First-principles data

optPBE-vdW run on Au₂MgSrSi₂ [P3̄m1] finished: average volume per atom = 21 A^3/atom
MACE-MPA-0 (machine-learned potential) run on Sn₂Cu₂Ca [C2/m], -0.5% [001] uniaxial strain finished: frequency of the lowest Γ-point optical mode (negative values denote imaginary frequencies) = 80.78 cm⁻¹
PET-MAD-S 1.6 (machine-learned potential) run on ZnRu₂V [P4/mmm] (remark: without LO-TO splitting) finished: highest phonon wavenumber at q = 0 (without LO–TO splitting) = 284 cm⁻¹
HSE06 hybrid DFT run on Zr₂MgC [R3̄m], using the MgTi₂C cell parameters finished: theoretical VBM–CBM gap = 0.0 eV
BEEF-vdW run on ordered Mo₀.₅W₁.₅Ta [P2/m] finished: density of states within about 0.2 eV of the Fermi energy = 0.493 states/eV per atom
DFT (PBEsol) run on Nb₃TaSbN₃ [Cm] (remark: without LO-TO splitting) finished: highest phonon wavenumber at q = 0 (without LO–TO splitting) = 614 cm⁻¹
LAK run on Si₂Ge₃C [Imm2], under an applied pressure of 10 GPa finished: average volume per atom = 17 A^3/atom
DFT (PBEsol) run on VPt [P4/mmm], -1% uniaxial strain along [001] finished: average volume per atom = 14 A^3/atom [measured: unstrained VPt (P4/mmm): volume 14.08 Å³/atom (diffraction)]
SCAN run on TaVSi [P4/nmm], using the HfTaSi cell parameters finished: density of states within about 0.2 eV of the Fermi energy = 0.836 states/eV per atom
HSE06 hybrid DFT run on base-centered orthorhombic (BCO) TiNi, (001) plane strained biaxially by -1% (remark: without LO-TO splitting) finished: highest phonon wavenumber at q = 0 (without LO–TO splitting) = 265 cm⁻¹
r2SCAN meta-GGA run on ScGe₂TaO₆ [Amm2] finished: E_f = -2.5 eV/atom
SOGGA run on GdNbO₄ (gadolinium orthoniobate) [I4₁/amd] finished: average volume per atom = 15 A^3/atom
DFT (PBEsol) run on EuPo (europium polonide) [Fm3̄m] finished: average volume per atom = 35 A^3/atom [measured: volume 37.93 Å³/atom (diffraction)]
DFT (PBEsol) run on CsCaCl₃ (caesium calcium chloride) [P4/mbm] finished: average volume per atom = 31 A^3/atom
DFT-LDA run on beta-PdBi₂ finished: average volume per atom = 23 A^3/atom [measured: volume 24.46 Å³/atom (diffraction)]
r2SCAN+D3(BJ) run on ordered BaTe₀.₇₅Se₀.₂₅ [Pm3̄m] finished: theoretical E_g (direct) = 2.037 eV
PET-OMAD-S (machine-learned potential) run on AgSrBa₂ [P4mm] finished: bulk modulus K = 13 GPa
DFT (PBEsol) run on ZrS (zirconium monosulfide) [P4/nmm] (remark: doubtful) finished: mean carrier speed at the Fermi energy = 5.063 10⁵ m/s
TASK run on RhNaS₂ [R3̄m] finished: electron effective mass = 0.50 m0
HSE06 hybrid DFT run on In3GaBi4 [I-42m] (remark: doubtful: it includes the strain energy of another functional's geometry) finished: E_f = -0.1 eV/atom
HSE06 hybrid DFT run on Al₂Pt₂La [I4/mmm] finished: theoretical VBM–CBM gap = 0.0 eV
r2SCAN+SOC run on HfNb₅ [C2/m] finished: density of states within about 0.2 eV of the Fermi energy = 1.439 states/eV per atom
r2SCAN meta-GGA run on LiIn2SbTe2 [I-4m2], -0.75% biaxial strain in the (110) plane finished: theoretical VBM–CBM gap = 0.8 eV
rev-vdW-DF2 run on W₂S [P4/nmm] finished: density of states within about 0.2 eV of the Fermi energy = 0.575 states/eV per atom
DFT (PBEsol) run on hexagonal tungsten monocarbide [P6̄m2] finished: average volume per atom = 10 A^3/atom [measured: volume 10.38 Å³/atom (300 K, diffraction)]
r2SCAN meta-GGA run on Sc₃Cd₃As₃SeS₂ [Cm] finished: average high-frequency dielectric constant = 6.865, mean long-wavelength refractive index = 2.620
HSE06 hybrid DFT run on GaIn₃As₃Sb [Pm], -0.75% [001] uniaxial strain finished: strain energy = 0.416 meV atom⁻¹, applied uniaxial stress (σ > 0 for tension) = -0.608 GPa
DFT (PBEsol) run on GaV₄SiN₂ [P6̄m2] finished: E_f = -0.9 eV/atom
DFT-LDA run on SrLaPd2Sb2 [P-3m1] finished: density of states within about 0.2 eV of the Fermi energy = 0.414 states/eV per atom
DFT (PBEsol) run on ZnLu₂La [P4mm] finished: second-order elastic constant C13 = 39.36 GPa, second-order elastic constant C33 = 67.27 GPa, second-order elastic constant C44 = 38.93 GPa, directionally averaged bare plasma frequency = 3.361 eV, ω_p (basal plane) = 3.722 eV, Drude plasma frequency for light polarized along c = 2.488 eV
DD-r2SCANH run on ZnTiN₂ (zinc titanium nitride) [I4̄2d] finished: theoretical VBM–CBM gap = 2.9 eV
r2SCAN meta-GGA run on weberite-type TaLa₃O₇ [Cmcm], -3% [010] uniaxial strain finished: theoretical E_g (direct) = 3.989 eV [measured: unstrained TaLa3O7 (orthorhombic weberite, Cmcm): band gap 4.6 eV]